Simulation summary

When a (1 1 0) slab of copper(II) chromate (CuCrO4) (Pnma) is calculated with r²SCAN+U+rVV10, the surface energy is 0.60 J/m2. When Au3Zn (R2) is calculated with r2SCAN, the volume is 16.6 Å³/atom. In the lab, it shows a volume of 16.26 Å³/atom (diffraction). We ran r²SCAN+U+rVV10 on BFeNO6Tl (R3) and found that its formation energy is -1.33 eV/atom. We ran r2SCAN on Ir4Mn3Os2 (I4/mmm) and found that its density is 17.61 g/cm³, its energy above competing phases is 38 meV/atom, its cohesive energy is 6.30 eV/atom and its states at Fermi level is 0.61 per eV per atom. We ran r2SCAN on Cs4Ga4Se7Te (P1) and found that its density is 4.30 g/cm³, its energy above competing phases is 18 meV/atom and its cohesive energy is 3.25 eV/atom. We ran r2SCAN on Ba2Lu2Se5 (Cmc21) and found that its net magnetic moment is 0.00 μB/atom. We ran PBEsol against the same mixture relaxed again on Cu4Sb3Y5 (P-3m1) (compare: mixture) and found that its energy in PBEsol above the mixture of its competing phases is 51 meV per atom. We ran r2SCAN on LuMg45Y12 (R3m) and found that its density is 2.67 g/cm³, its energy above competing phases is 28 meV/atom, its cohesive energy is 2.31 eV/atom and its states at Fermi level is 0.63 per eV per atom. When Al2HgSe2 (P-6m2) is calculated with r²SCAN+rVV10, the density is 5.14 g/cm³, the energy above competing phases is 54 meV/atom and the cohesive energy is 3.34 eV/atom. We ran r2SCAN on a (1 0 -2) slab of Os10Sc5Ta3Zr2 (C2/m) and found that its surface energy is 2.80 J/m2. When a (1 1 1) slab of Al2Fe5Mn (P-4m2) is calculated with r2SCAN, the work function is 4.19 eV. When N5Zr8 (P-4m2) is calculated with r2SCAN, the net magnetic moment is 0.00 μB/atom.